## HfZrSi2 (Pmc21), (010) surface, 5.2 Å film
GGA-PBE results
calculated energy band gap: 0.0 eV

## antifluorite Mg2Sn (Fm-3m), (111) surface, 11.7 Å film
optB88-vdW results
electron affinity: 3.0 eV

## orthorhombic tridymite (silica) (C2221, #20), (110) face, film 13.2 angstroms in thickness
PBE+D3(BJ) results
remark: doubtful: it includes the strain energy of another functional's geometry
surface formation energy: 1.9 J m-2
experiment: SiO2 (amorphous): mean surface energy 0.259 J/m² (296 K, surface in air, HF solution calorimetry)

## TaFe2 (Fd-3m, #227), neutral Fe_{Ta} defect, 24-atom host supercell, Fe-rich regime
LAK results
remark: doubtful: it includes the strain energy of another functional's geometry
defect formation enthalpy ΔHf: -0.1 eV

## GaAl2N3 (Imm2, #44), (010) face, film 18.7 angstroms in thickness
HSE06@PBE results
calculated energy band gap: 3.7 eV
experiment: GaAl2N3 (alloy, P63mc): band gap 4.87 eV (film, optical transmittance and reflectance)

## W2Mo (C2/m), (100) surface, 9.5 Å film
r2SCAN+rVV10 results
density of states N(E) averaged over approximately EF ± 0.2 eV: 0.969 states/eV per atom

## cesium iodide (CsI), (110) slab, approximately 11 Å thick, with Tl on the outermost Cs sites
HSEsol results
ionization potential: 6.4 eV

## Hf3ZrSe6Te2 (Pm, #6), neutral Va_{Se} defect (site 1 of 6), 24-atom host supercell
GGA-PBE results
remark: doubtful: the moment doesn't fit the electron count, so bands are partly filled on this k-mesh
M_tot per cell: 1.094 Bohr magnetons
largest local spin magnetic moment μ_spin: 0.387 Bohr magnetons

## K4Ta3NbS12 (R3m, #160)
PET-MAD-S 1.6 (machine-learned potential) results
remark: doubtful: the cell and its end members may not have kept one structure
mixing energy relative to KNbS3 and KTaS3 in the R3m structure: 0.307 meV atom⁻¹

## Ti2AuCu (P4mm, #99)
GGA-PBE results
density of states N(E) averaged over approximately EF ± 0.2 eV: 0.554 states/eV per atom
mean Fermi speed: 3.917 10⁵ m/s

## Fe2Ni (P-3m1, #164), (0001) face, film 9.7 angstroms in thickness
GGA-PBEsol results
surface formation energy: 2.6 J m-2

## SnSiO4 (Cmmm), (010) surface, 15.9 Å film
PBE0@PBE results
ionization potential: 8.8 eV